DFT results

r2SCAN run on ZnV2O6 (P-31m) finished: shear modulus = 71.7 GPa, Young's modulus (Y) = 188 GPa, Poisson's coefficient ν = 0.31, theoretical density = 4.87 g cm⁻³, modulus of hydrostatic compression = 156 GPa, universal elastic anisotropy (AU) = 0.77; vs experiment: ZnV2O6 (C2): density 4.38 g/cm³ (single crystal, X-ray density); ZnV2O6 (monoclinic ambient phase, C2/m): bulk modulus 129 GPa (300 K, high-pressure synchrotron powder XRD)
r2SCAN shifted to the HSE06 gap run on half-Heusler ErNiSb (F-43m) (remark: 4f levels left out) finished: static refractive index n(0) = 3.96, ion-clamped dielectric constant = 15.7, n(589 nm) = 4.68, direct absorption edge (α = 1 μm⁻¹) = 1.54 eV, theoretical absorption onset energy minus bandgap = 1.12 eV, direct absorption edge (α = 10 μm⁻¹) = 1.58 eV
r2SCAN+rVV10 run on TiP2H8Br6 (P-3m1) finished: average electron effective mass = 5.00 m0
r2SCAN run on MnRh2As (Immm) finished: ε1 at 633 nm = 6.4, imaginary part of the dielectric constant at a wavelength of 633 nm = 20
r2SCAN run on Sc6CSe2 (P21/c) finished: net magnetization = 0.043 T, electron spin polarisation at εF = 5 %
r2SCAN run on Ti3Ta2Mn3 (Immm) finished: spectral width of the indefinite-permittivity range = 0.00 eV, average interband contribution to Im(ε) in the 800–2500 nm range = 38
r2SCAN run on LaAg3Zn (I4mm) finished: Vzz(La) = 0.86 ×10²¹ V/m², ηQ(La) = 0.00, absolute value of the nuclear quadrupole coupling constant of lanthanum = 4.28 MHz, highest nuclear quadrupole resonance frequency of lanthanum = 0.916 MHz, Vzz(Zn) = -2.17 ×10²¹ V/m², ηQ(Zn) = 0.00
r2SCAN run on CoNi2 (Immm) finished: magnetic moment on the cobalt atom = 2.03 Bohr magnetons, magnetic moment on the nickel atom = 0.75 Bohr magnetons
r2SCAN run on SrZn2In2 (I4/mmm) finished: reflectivity (450 nm) = 57 %, reflectivity (550 nm) = 57 %, reflectivity (633 nm) = 61 %, reflectivity (650 nm) = 61 %
r2SCAN run on RbLiMg(BH4)4 (Aea2) finished: hole effective mass along a = 4.2 m0, hole effective mass along the b axis = 6.2 m0, hole effective mass along [001] = 9.4 m0
r2SCAN run on Fe6CoPd (R-3m) finished: colour parameter L* = 81, a* value = -3, CIELAB b* = 5, chroma (C*ab) = 6
r2SCAN run on MgNi3Rh3P4 (P-6m2) finished: ε1 at 633 nm = 3.5, imaginary part of the dielectric constant at a wavelength of 633 nm = 17
r2SCAN+rVV10 run on HgRuCl6 (C2/m) finished: antiferromagnetic transition temperature = 17 K, mean-field transition temperature TMF = 38 K, Curie–Weiss temperature = -35 K
r2SCAN run on BaMg11Al (C2/m) finished: shear modulus = 26.4 GPa, Young's modulus (Y) = 63.8 GPa, Poisson's coefficient ν = 0.21, theoretical density = 2.24 g cm⁻³, modulus of hydrostatic compression = 36.8 GPa, universal elastic anisotropy (AU) = 0.20
r2SCAN+U run on Co3Sb(PO4)4 (Pm) finished: cell volume per atom = 11 Å³/atom
r2SCAN shifted to the HSE06 gap run on TlCd(NO2)3 (R3) finished: static refractive index n(0) = 1.83, ion-clamped dielectric constant = 3.35, n(589 nm) = 1.87, optical birefringence (λ → ∞) = 0.004, optical anisotropy Δn (589 nm) = 0.007, Abbe number = 26